Calculated properties

| formula | space group | system | theory | remark | result | observed |
|---|---|---|---|---|---|---|
| B2 ZnY | - | - | PBEsol | - | directionally averaged bare plasma frequency 4.169 eV; ⟨ρλ⟩ (orientational average) 10.02 10⁻¹⁶ Ω m² | - |
| Ru3TaTi2 | P4/mmm | - | PBEsol | - | directionally averaged bare plasma frequency 4.183 eV; in-plane Drude plasma frequency 4.407 eV; c-axis Drude plasma frequency 3.695 eV; ⟨ρλ⟩ (orientational average) 13.73 10⁻¹⁶ Ω m²; resistivity–mean free path product in the basal plane 12.86 10⁻¹⁶ Ω m²; c-axis resistivity–mean free path product 15.89 10⁻¹⁶ Ω m² | - |
| cubic ReO3 | Pm-3m | pressurized to 15 GPa | PBEsol | - | directionally averaged bare plasma frequency 5.983 eV; ⟨ρλ⟩ (orientational average) 12.72 10⁻¹⁶ Ω m² | ReO3 (Pm-3m) at ambient pressure: plasma energy 5.5 eV |
| LaSn3 | Pm-3m | on the lattice of LaPb3 | PBE | - | directionally averaged bare plasma frequency 6.401 eV; ⟨ρλ⟩ (orientational average) 10.41 10⁻¹⁶ Ω m² | - |
| MoVHfC2 | R3m | - | PBE | - | directionally averaged bare plasma frequency 3.728 eV; in-plane Drude plasma frequency 3.801 eV; c-axis Drude plasma frequency 3.576 eV; ⟨ρλ⟩ (orientational average) 17.37 10⁻¹⁶ Ω m²; resistivity–mean free path product in the basal plane 16.77 10⁻¹⁶ Ω m²; c-axis resistivity–mean free path product 18.73 10⁻¹⁶ Ω m² | - |
| bcc Sr | - | - | LDA | doubtful | directionally averaged bare plasma frequency 2.728 eV | - |
| Cd3GaN | Pm-3m | - | PBEsol | - | directionally averaged bare plasma frequency 5.108 eV; ⟨ρλ⟩ (orientational average) 10.69 10⁻¹⁶ Ω m²; Hill-averaged Poisson ratio 0.417; polycrystalline longitudinal elastic wave velocity v_l 3.520 km s⁻¹; shear sound speed (polycrystalline) 1.327 km s⁻¹; elastic Debye temperature θ_D 168.1 K | - |
| FePd | Pm-3m | - | PBE | not the ground state | directionally averaged bare plasma frequency 5.910 eV | - |